Ca₂CrN₃ [P-1]; PET-OMat-S (machine-learned potential); mean atomic volume 13.8 A^3/atom [measured: volume = 13.78 Å³/atom (173 K, diffraction)]
WCoNi₂ [I4/mmm]; r²SCAN; mean atomic volume 11.5 A^3/atom